Calculations on Rb2CP2 (space group C2/m) with DFT (PBEsol) yield a mean electronic relative permittivity of 3.999, a long-wavelength refractive index (mean over directions) of 2.000 and a lowest optical phonon at the zone centre (negative if imaginary) of 12.02 cm⁻¹. Calculations on tetragonal GaMn3 with DFT (PBEsol) yield a density of states within about 0.2 eV of the Fermi level of 0.867 states/eV per atom, a mean Fermi velocity of 2.798 10⁵ m/s, a spin polarisation near the Fermi level of -48.56 % and a largest spin moment on one atom of 2.549 μB. In experiments on GaMn3 (I4/mmm), the ordered moment is 2 μB (powder, for Mn, neutron diffraction). Calculations on D019 Ir3W (space group P63/mmc) with HSE06 hybrid DFT yield a volume of 14 Å³/atom. Measurements on it find a volume of 14.35 Å³/atom (diffraction). Calculations on Mg2SiTe4 (space group I-42m) with PET-MAD-S 1.6+D3(BJ) (machine-learned potential) yield an elastic constant C44 of 18.08 GPa, a Poisson's ratio (Hill average) of 0.321, a longitudinal speed of sound in a polycrystal of 3.106 km/s, a transverse speed of sound in a polycrystal of 1.597 km/s and an elastic Debye temperature of 164.8 K. With HSE06 hybrid DFT, we obtain for Pt4CrHf (space group Pmmm) (remark: not the ground state) a calculated band gap of 0.0 eV. With DFT (PBEsol), we obtain for CdLi2I4 (space group P-42m) (+2.4% biaxial strain in the (001) plane, other dimensions held) a static permittivity of 6. Calculations on elemental silver (+0.8% uniaxial strain along [111]) with SCAN yield a density of states within about 0.2 eV of the Fermi level of 0.255 states/eV per atom, a mean Fermi velocity of 14.76 10⁵ m/s, a Drude plasma energy (mean over directions) of 9.357 eV, a Drude plasma energy (in the basal plane) of 9.367 eV, a Drude plasma energy (along c) of 9.337 eV and a resistivity times mean free path, ρλ (mean over directions) of 8.447 10⁻¹⁶ Ω m². In the lab, unstrained Ag (Fm-3m) shows a plasma energy of 9.01 eV (from infrared optical properties), a plasma energy of 9.2 eV (optical constants) and a plasma energy of 9.2 eV (Drude fit with constant interband permittivity). Calculations on Ti3S (space group R-3c) with r2SCAN meta-GGA yield a lowest optical phonon at the zone centre (negative if imaginary) of 23.48 cm⁻¹. With PBEsol+DMFT, we obtain for InMn2B2 (space group Cmmm) a largest lasting moment of a d shell in the paramagnet of 0.574 μB, a largest instantaneous moment of a d shell of 1.960 μB and a mass enhancement of the quasiparticles of 1.664. With AM05, we obtain for MoV2C2 (space group R-3m) (on the lattice of ZrV2C2) a density of states within about 0.2 eV of the Fermi level of 0.880 states/eV per atom. Calculations on In2Ni3Se2 shandite (at 16 GPa) with HSE06 hybrid DFT yield a lowest optical phonon at the zone centre (negative if imaginary) of 95.62 cm⁻¹. Calculations on GaCuPt2 (space group Pmmm) with MACE-MPA-0 (machine-learned potential) yield an energy of formation of -0.5 eV/atom. Calculations on ZnMg5O6 (space group P-3m1) with rigid-ion Morse (force field) yield a volume of 9 Å³/atom. Calculations on Mg3Hf3Ir3InGa2 (space group Imm2) with HSE06 hybrid DFT yield a highest zone-centre vibration of the computed cell of 331.9 cm⁻¹ and an energy of mixing from MgHfIrIn and MgHfIrGa in the F-43m structure of 4.101 meV/atom. Calculations on Zn3HgMg2Se6 (space group P3m1) with DFT (PBEsol) yield an energy of formation of -0.7 eV/atom. Calculations on Al4InAs2Sb3 (space group Cm) with PET-OMAD-S+D3(BJ) (machine-learned potential) yield an elastic Debye temperature of 269.8 K.